Simulation summary

Q: What does DD-r2SCANH with spin-orbit coupling give for KTaWO6 [R3m]?
A: The theoretical electronic band gap is 3.66 eV.

Task: estimate the r2SCAN result for HfNb5B6 [C2/m].
Answer: density ρ 7.84 g/cm³, cohesive energy of the solid 6.97 eV atom⁻¹ and electronic density of states at the Fermi level N(E_F) 0.204 per eV per atom

Task: estimate the r2SCAN+rVV10 result for a (001)-oriented Sc3ZrO surface [P4/mmm].
Answer: γ_surf 1.35 J m-2

Q: What does HSE06 give for Tl2Ti4SbO4(PO4)5 [C2]?
A: The theoretical electronic band gap is 4.13 eV.

Q: What does HSE06 give for SrCaPb [Pnma]?
A: The theoretical electronic band gap is 0.58 eV.

Task: estimate the r2SCAN result for pyrite copper ditelluride.
Answer: mean atomic volume 24.4 Å3/atom

In experiments on Bi2MgO6 (trirutile, P42/mnm), the band gap is 1.66 eV (powder, UV-Vis diffuse reflectance).
Task: estimate the r2SCAN result for magnesium bismuthate [P4_2/mnm] (spin polarisation off).
Answer: theoretical E_g^dir 0.10 eV

Q: What does r2SCAN+U give for ZnMo2O4 [Fd-3m]?
A: The density ρ is 6.34 g/cm³ and the decomposition energy (negative if stable) is -16 meV atom⁻¹.

As measured, Ge (Fd-3m) has a shear modulus of 52 GPa (300 K, sqrt(C44(C11-C12)/2) from single-crystal constants) and a Young's modulus of 132 GPa.
Task: estimate the r2SCAN result for diamond-cubic Ge [Fd-3m].
Answer: G-modulus 55 GPa and E-modulus 132 GPa

Q: What does r2SCAN give for Y4SbS2 [Cmcm]?
A: The G-modulus is 42 GPa and the E-modulus is 107 GPa.

Q: What does DD-r2SCANH with spin-orbit coupling give for PdP4F12 [I-43m]?
A: The theoretical electronic band gap is 8.40 eV.

Task: estimate the G0W0 with the Wannier-Mott model (from r2SCAN) result for Cd4SeS3 [P-43m] (remark: with the binding by the Wannier-Mott model).
Answer: theoretical optical bandgap at the G0W0/BSE level 2.09 eV and lowest direct exciton energy (G0W0+BSE) 2.09 eV

Q: What does r2SCAN give for Y2PS [R-3m]?
A: The mean atomic volume is 22.1 Å3/atom.

Task: estimate the r2SCAN result for a (10-2)-oriented Sc5O7 surface [C2/m].
Answer: electron work function 2.68 eV

Task: estimate the the study of doping limits (r2SCAN+rVV10, against HSE06's band edges) result for CuBe2GaTe4 [I-42m].
Answer: depth of the n-type pinning level below the bottom of the conduction band 0.742 eV and p-type doping limit above the VBM -0.02 eV

Q: What does r2SCAN give for a (0001)-oriented potassium aluminum sulfate surface [P-3m1]?
A: The γ_surf is 0.29 J m-2.

Task: estimate the r2SCAN result for Fe5Ga3Ge2 [Cmcm].
Answer: E_form of the lowest-energy stoichiometric antisite pair 0.03 eV

Q: What does r2SCAN+rVV10 give for the (221) surface of TiNbRu2 [Fm-3m]?
A: The γ_surf is 2.83 J m-2.

Q: What does r2SCANh give for Ba8Sr8ZrTi15O48 [I4mm]?
A: The net magnetization is 0.00 μ_B/atom.

Task: estimate the RPA on RPBE's orbitals, for r2SCAN's lowest face result for OsIrAl2 [Fm-3m].
Answer: RPA surface energy 2.81 J m-2

Task: estimate the G₀W₀@r2SCAN result for SrLaInO4 [Pca2_1].
Answer: theoretical electronic energy gap E_g in the G0W0 approximation 4.81 eV

Q: What does HSE06 give for Hg2CdTe2Se [P3m1]?
A: The theoretical E_g^dir is 0.17 eV and the bandgap calculated with spin–orbit coupling (SOC) is 0.00 eV.

Q: What does r2SCAN give for LaBiSe [P4/nmm]?
A: The mean atomic volume is 29.7 Å3/atom.

Q: What does r2SCAN+rVV10 give for Ag12Zn12In11IrSe36 [P1]?
A: The maximum local magnetic moment is 0.84 μB, the magnetic polarization J is 0.00 T and the energy of the lowest non-ferromagnetic order relative to the ferromagnetic state is -2 meV per magnetic atom.

Q: What does r2SCAN give for La2Ni4Sn3Ge [P-4m2]?
A: The density ρ is 7.98 g/cm³, the decomposition energy (negative if stable) is 32 meV atom⁻¹, the cohesive energy of the solid is 4.57 eV atom⁻¹ and the electronic density of states at the Fermi level N(E_F) is 0.65 per eV per atom.

Task: estimate the r2SCAN result for a (10-12)-oriented InZr4N3 surface [P6_3/mmc].
Answer: γ_surf 1.94 J m-2

Q: What does r2SCAN+rVV10 give for Co2SnAs [P2_1/c]?
A: The mean atomic volume is 14.4 Å3/atom.

Task: estimate the r2SCAN result for CsZnF4 [C2/c].
Answer: bulk elastic modulus 35 GPa

Q: What does r2SCAN+rVV10 give for KSbP2S6 [P21]?
A: The net magnetization is 0.00 μ_B/atom.

Task: estimate the r2SCAN+rVV10 result for a (001)-oriented La2Te2S surface [Cmc2_1] (remark: may be polar).
Answer: γ_surf 0.71 J m-2

Q: What does HSE06 give for Sr7CdTi6Ir2O24 [P2]?
A: The maximum local magnetic moment is 0.46 μB, the magnetic polarization J is 0.00 T and the energy of the lowest non-ferromagnetic order relative to the ferromagnetic state is -5 meV per magnetic atom.

Q: What does HSE06 give for FeSn(BO3)2 [R-3]?
A: The mean atomic volume is 9.8 Å3/atom.